Li2O in Fm-3m, at 4 GPa | PET-OMAD-S (machine-learned potential) | volume 7.6 Å³/atom; vs expt.: Li2O (Fm-3m) at ambient pressure: volume 8.23 Å³/atom (diffraction)
W5Mo3 in R32 | r2SCAN meta-GGA | lowest zone-centre optic mode frequency (negative when imaginary) 107.5 cm^-1